DFT results

formula; symmetry; system; theory; remark; result; experiment
ZrTe5; Cmcm; -; r2SCAN+D4; -; magnetization M 0.00 μ_B/atom; -
Li2HfCl6; P-31m; (0001) face; HSE06, with the vacuum from r2SCAN+rVV10; -; "ionisation potential at the HSE06 level 9.10 eV; E_vac − EC (HSE06) 4.01 eV"; -
wurtzite-derived Zn2SbN3; Cmc21; -; HSE06; -; calculated E_gap 0.89 eV; Zn2SbN3 (alloy, P63mc): band gap 1.55 eV (film, 4.25 K, near-band-edge photoluminescence)
MgRhSn2; C2/m; (10-1) surface; r2SCAN; -; E_vac − EF 3.84 eV; -
Li17Zn15N16; I-43m; -; r2SCAN; -; E_f -0.39 eV per atom; -
NaLi5Ga8Sb2Te12; P1; -; r2SCAN; -; "crystal density 4.68 g/cm^3; E_compound − E_competing phases 16 meV atom⁻¹; cohesive energy of the solid 2.94 eV per atom"; -
CaNd2Os3Si9; I4mm; -; r2SCAN; -; atomic volume 17.8 Å³ per atom; -
ordered Hf0.5Zr0.5O2; P212121; -; DD-RSH-CAM with spin-orbit coupling; -; calculated excess of the smallest direct bandgap over the fundamental bandgap at the DD-RSH-CAM level 0.15 eV; -
Y4PtS2; Cmcm; -; r2SCAN; the magnetic order is undecided; magnetization M 0.06 μ_B/atom; -
Nb4Pd7Mo8Se8S16; R3m; (0001) face, slab: large; BEEF-vdW, on RPBE's structures; -; "E_ads(O) from BEEF-vdW 2.54 eV; E_ads of OOH (BEEF-vdW) 3.79 eV; BEEF-vdW adsorption energy of O relative to that of OOH -1.25 eV"; -
Al4Ge3O12; C2/m; -; HSE06; -; "n-type Fermi surface complexity factor Nv*K* from HSE06 1; smallest principal electron effective mass (HSE06) 0.30 m₀; maximum eigenvalue of the electron effective mass tensor at the HSE06 level 0.47 m₀; smallest HSE06-calculated vertical energy difference between the electron band and the next band near the CB edge 2.04 eV; assured HSE06 conduction-band complexity factor 1; assured m*_DOS,e (HSE06) 0.37 m₀"; -
beta-InSe; P63/mmc; -; HSE06; -; "calculated minimum direct energy gap 0.87 eV; calculated Eg^SOC 0.84 eV"; band gap 1.28 eV, band gap 1.27 eV (300 K, optical absorption)
YMgNi4; F-43m; -; r2SCAN; the magnetic order is undecided; magnetization M 0.08 μ_B/atom; -
In5Ge4Se14; C2/m; (001) surface; r2SCAN+rVV10; -; E_vac − EF 6.14 eV; -
SrTeO4; Pbcn; -; HSE06; -; calculated minimum direct energy gap 4.43 eV; -
Gd4Cu2O; I4/mmm; (101) face; r2SCAN; -; γ_surf 1.04 J/m2; -
GeS2; Fdd2; (110) face; r2SCAN; -; γ_surf 0.31 J/m2; -
Mg3ZnTeSe3; P3m1; -; r2SCAN+rVV10; -; magnetization M 0.00 μ_B/atom; -
Sc2O3; Pna21; (120) face; r2SCAN; -; γ_surf 1.49 J/m2; -
In3RhO6; Ia-3; -; r2SCAN; -; "crystal density 7.22 g/cm^3; E_compound − E_competing phases 11 meV atom⁻¹; cohesive energy of the solid 4.57 eV per atom"; -
Al4GeO8; C2/m; -; HSE06; -; E_f -2.81 eV per atom; -
NaBaSnTaO6; P42/mmc; -; HSE06; -; "calculated minimum direct energy gap 5.48 eV; crystal density 7.03 g/cm^3; E_compound − E_competing phases 12 meV atom⁻¹"; -
MgZr4C2N3; Immm; -; r2SCAN; -; E_f -1.45 eV per atom; -
FrLi2Al6Sb3Te6; P-4m2; -; HSE06; -; "calculated minimum direct energy gap 1.77 eV; calculated Eg^SOC 1.59 eV"; -